We ran r2SCAN on BaZnSi (barium zinc silicide) (space group P63/mmc) and found that its volume is 26.9 Å³/atom. In the lab, BaZnSi (P63/mmc) shows a volume of 26.90 Å³/atom (diffraction).